| crystal | symmetry | case | method | remark | result | measured |
|---|---|---|---|---|---|---|
| CaCu2O3 | Pmmn | - | GGA-PBEsol | - | V/N 12 A^3/atom | - |
| CaCdOS | P63mc | on the lattice of CaZnOS | MACE-MPA-0 (machine-learned potential) | - | G_VRH 22.66 GPa; E_VRH 63.56 GPa; second-order elastic constant C11 154.9 GPa; second-order elastic constant C12 93.65 GPa; second-order elastic constant C13 91.25 GPa; second-order elastic constant C33 124.5 GPa | - |
| wolframite-type magnesium tungsten oxide | - | - | r²SCAN | - | V/N 11 A^3/atom | volume = 10.98 Å³/atom (diffraction) |
| RbNa2Bi | Pmmn | - | PET-MAD-S 1.6 (machine-learned potential) | doubtful: it relaxed to a cell whose proportions differ from the given one's by over 8% | formation energy -0.5 eV atom⁻¹ | - |